rev-vdW-DF2 gives Sn substituting for Ti in alpha-TiCl3 (R-3) (25% Sn) a DOS near E_F (about ±0.4 eV) of 0.697 states/eV per atom, a spin polarization near the Fermi level of 58.75 %, a net μ_spin per cell of 1.999 μB and a maximum local spin moment of 0.881 μB. In the lab, bulk SiC (3C, F-43m) shows a smallest direct gap of 6.0 eV (298 K). HSE06 gives the (100) facet of SiC (silicon carbide) (No. 12) (10.0 Å slab) a calculated minimum direct band gap of 2.024 eV. r2SCAN predicts that the (11-20) surface of Li2TaSbO6 (R-3) (7.8 Å film) has an ionisation energy of 7.48 eV. In the lab, CdTe (P63mc) shows a band gap of 1.47 eV (film, UV-Vis absorption). HSE06 predicts that a neutral Te-on-Cd antisite in wurtzite CdTe (P63mc) (36-atom cell) (remark: doubtful) has a calculated maximum gap around the Fermi energy of 1.339 eV. HSEsol predicts that a neutral Ag-on-Cs antisite (3-fold site) in Cs5AgSe3 (P31m) (27-atom cell) has a calculated maximum gap around the Fermi energy of 1.654 eV and a calculated E_gap (HOMO-LUMO) of 1.654 eV. MACE-MPA-0 (machine-learned potential) gives HfNbVTiO8 (Pmmm) (remark: doubtful: the cell and its end members may not have kept one structure) an alloy formation enthalpy from the Pmmm parent compounds HfNb₂TiO₈ and HfV₂TiO₈ of -71.84 meV/atom. PBE gives Cs₂CaZnBr₆ (No. 225) an atomic volume of 34.4 Å3/atom. PBE gives the (010) facet of Rb₂Pd₃Se₄ (No. 70) (8.5 Å slab) a calculated band gap of 0.00 eV. r2SCAN+rVV10 predicts that SnPtS₄ (No. 10) has a hole effective mass (harmonic mean over directions) of 0.505 m_0. LDA gives the (110) facet of TiNbGa₂ (No. 47) (9.1 Å slab) a calculated band gap of 0.00 eV. PBE predicts that a (111)-oriented film of Au (gold) (~12 Å thick, outermost Au replaced by Ni) has an E_vac − E_F of 4.80 eV. HSE06@PBE predicts that ordered Mg₀.₇₅Zn₀.₂₅O (No. 215) has a calculated band gap of 4.31 eV. PBE predicts that Ge-site N in Si₄GeC₃ (No. 215) (sublattice concentration 1/4) has a DOS near E_F (about ±0.4 eV) of 0.048 states/eV per atom. r2SCAN gives S-site N (site 1 of 2) in ordered SnS₁.₅Te₀.₅ (No. 46) (sublattice concentration 1/12) (remark: doubtful) a substitutional energy of 2.44 eV. r2SCAN predicts that W-site Ta in α-tungsten monoboride (No. 141) (with 25% tantalum) has a DOS near E_F (about ±0.4 eV) of 0.286 states/eV per atom. PET-OMat-S (machine-learned potential) predicts that the (001) facet of Sc₂AlN₃ (No. 71) (13.9 Å slab) has a specific surface energy of 2.51 J/m2. HSE06@PBE gives the (010) facet of ordered In₀.₂₅Al₀.₇₅As (No. 8) (10.2 Å slab) an E_vac − E_CBM of 3.65 eV. WC gives the (11-20) surface of In3Ga2As5 (Cm) (4.2 Å film) (remark: doubtful: it includes the strain energy of another functional's geometry) a specific surface energy of 0.47 J/m2. As measured, bulk GeTe (R3m) has an optical gap of 0.5 eV. HSE06 predicts that the (112̄0) facet of alpha-germanium telluride (No. 160) (6.2 Å slab) has a calculated band gap of 0.78 eV. LDA gives the (112̄0) facet of AlBN₂ (No. 156) (5.7 Å slab) an E_vac − E_CBM of 3.11 eV. PBEsol predicts that HfSn₂GeO₈ (No. 10) has a low-frequency dielectric constant of 15.4. PBE gives Ga-site Ge in GaAl₂P₃ (No. 156) (with 25% germanium) a calculated maximum gap around the Fermi energy of 1.102 eV and a calculated E_gap (HOMO-LUMO) of 0.000 eV. MACE-MPA-0 (machine-learned potential) gives TaTi (No. 221) an enthalpy of mixing ΔH_mix with respect to pure Im3̄m tantalum and Im3̄m titanium of 63.71 meV/atom. SevenNet-l3i5 (machine-learned potential) predicts that a neutral Zn-on-Mg antisite (site 2 of 2) in MgZn2O3 (Cm) (36-atom cell, from the pure elements) has a ΔE_f of 2.40 eV. In experiments on undoped BaCd2P2 (P-3m1), the band gap is 1.46 eV (powder, photoluminescence). HSE06@PBE gives As substituting for P in BaCd2P2 (P-3m1) (1 in 12) a calculated maximum gap around the Fermi energy of 1.452 eV and a calculated E_gap (HOMO-LUMO) of 1.452 eV. vdW-DF-C09 gives a neutral Si vacancy in GeSiO4 (P-421m) (24-atom cell) (remark: doubtful: the moment doesn't fit the electron count, so bands are partly filled on this k-mesh) a net μ_spin per cell of 3.632 μB and a maximum local spin moment of 0.572 μB. LAK gives Sb substituting for Se (next to 2 Hf and 1 Pt) in HfPtS2Se2 (Pm) (1 in 8) (remark: doubtful: it includes the strain energy of another functional's geometry) a substitutional energy of 1.81 eV. PBE predicts that neutral interstitial O in Pt₂Al₃ (No. 164) (30-atom cell, Pt-rich growth conditions) (remark: doubtful: it includes the strain energy of another functional's geometry) has a ΔE_f of -0.80 eV. r2SCAN predicts that ordered PbTe₀.₅S₀.₅ (No. 123) has a calculated band gap of 0.30 eV. PBEsol gives the (11-20) surface of Hf2CoCuGe2 (R3m) (4.1 Å film) a calculated band gap of 0.16 eV. PBEsol gives a neutral O interstitial in Zn3InAlO6 (R3m) (33-atom cell) a calculated maximum gap around the Fermi energy of 0.973 eV and a calculated E_gap (HOMO-LUMO) of 0.973 eV. LDA gives a neutral vacant Ta site in TaMoS₂Se₂ (No. 156) (supercell of 24 atoms) (remark: doubtful: the average over energy may be far from the value at the Fermi level itself, and can even change the other way) a DOS near E_F (about ±0.4 eV) of 0.259 states/eV per atom.